Calculations on TaVFe2 in P4/mmm with DFT (PBEsol) yield a magnetic moment per atom of 0.1 μB per atom.
Measurements on unstrained HfO2 (Pbca) find a volume of 11.04 Å³/atom (diffraction). Calculations on orthorhombic-I HfO2 in Pbca (+0.8% biaxial strain in the (100) plane) with SevenNet-0 (machine-learned potential) yield a cell volume per atom of 12 A^3/atom.
Calculations on MgZnO2 in P3m1 (+3% biaxial strain in the (0001) plane) with DFT (r2SCAN) yield a strain energy of 11.97 meV per atom and a ⟨σ∥⟩ (tension positive) of 4.884 GPa.
With PET-OMat-S (machine-learned potential), we obtain for Ag3 Cu3 Sn2 in Amm2, #38 a formation energy of 0.0 eV per atom.